Simulation summary

Crystal  Symmetry  Method  Result  measured
Ru3Sn7  Im-3m  PET-OMat (a learned potential that was trained on PBE), at its own relaxed structure and not DFT's  atomic volume 21.2 Å³/atom  volume = 20.46 Å³/atom (293 K, diffraction)
Be4Si2O7(OH)2  Cmc21  r2SCAN  formation enthalpy -2.67 eV atom⁻¹  -
fct iron platinum  -  OFR2  Fe spin moment 3.06 Bohr magnetons; Pt spin moment 0.00 Bohr magnetons  ordered moment = 2.8 μB (for Fe, by neutron diffraction, on a bulk sample)
Bi6Cu3S10I  Pnma  MS2  theoretical minimum direct band gap 0.71 eV  -
nickel chromite (NiCr2O4)  Fd-3m  PBE0  bulk modulus B0 199 GPa  NiCr2O4 (I41/amd): bulk modulus = 183 GPa (powder, 300 K, synchrotron XRD in helium-loaded diamond-anvil cell)
SrCu2O2  I4_1/amd  rev-vdW-DF2  cell length a 5.465 Å; c 9.845 Å  a = 5.48 Å (single crystal, X-ray diffraction)
zirconium triselenide (ZrSe3)  P2_1/m  rVV10  atomic volume 24.9 Å³/atom  volume = 23.89 Å³/atom (diffraction)
MnGa4  Im-3m  SCAN  Mn spin moment 1.68 Bohr magnetons  ordered moment = 0.8 μB (cubic PtHg4 type, for Mn, 1.5 K, neutron powder diffraction)